At the optB88-vdW level, orthorhombic YLaTe₆ (Amm2, #38) (under biaxial strain of +2.4% in the (001) plane) (remark: doubtful) shows a DOS within ~0.2 eV of EF of 0.313 states/eV per atom. According to HSEsol, a 2D sheet of Cd₂SeS has a computed Eg of 1.18 eV. Experiment gives SiC (24-layer polytype, R3m) a volume of 10.37 Å³/atom (diffraction). According to PBE, trigonal silicon carbide (P3m1, #156) has an average volume per atom of 10.5 A^3/atom. At the PBE level, ZrWC2 (P-6m2) (+2% biaxial strain in the (0001) plane) shows a DOS within ~0.2 eV of EF of 0.652 states/eV per atom, an average vF of 2.905 10⁵ m/s, a strain energy Es of 16.93 meV per atom and a half-trace of the in-plane stress tensor (compression negative) of 11.08 GPa. According to rev-vdW-DF2, HgSbNI2 (Amm2) has a density of 5.969 g/cm³, a nearest-neighbor distance averaged over all atoms of 2.398 Å, a cell length a of 4.042 Å, a lattice constant b of 10.80 Å, a unit-cell parameter c of 7.523 Å and a mean first-shell distance at the Sb site of 1.854 Å. According to PBE, cubic NbTi (Pm-3m, #221) has a density of 6.704 g/cm³, a nearest-neighbor distance averaged over all atoms of 2.829 Å, a cell length a of 3.267 Å and a minimum Nb–neighbor distance d_min of 2.829 Å. At the PBE level, orthorhombic SnGeSc₄Te₈ (C222, #21) shows a cell length a of 8.445 Å, a lattice constant b of 11.87 Å, a unit-cell parameter c of 8.450 Å, a density of 5.458 g/cm³, a nearest-neighbor distance averaged over all atoms of 2.907 Å and a shortest Ge nearest-neighbour distance of 2.907 Å. At the PBE level, trigonal Sn₂GeS₃ (P-3m1, #164) shows a formation energy of -0.34 eV per atom. In the lab, AlN (P63mc) shows a band gap of 5.9 eV (hexagonal, 293 K). According to HSE06@PBE, w-aluminum nitride has a computed Eg of 5.39 eV. According to SevenNet-l3i5+D3(BJ) (machine-learned potential), trigonal Ca₂BrI₃ (P3m1, #156) has an average volume per atom of 37.4 A^3/atom. According to HSE06@PBE, monoclinic Ga₂PbO₄ (Cc, #9) has a computed Eg of 4.73 eV. According to PBE, α-silicon nitride (remark: doubtful) has a harmonic mean of the directional hole effective masses of 1.415 m₀.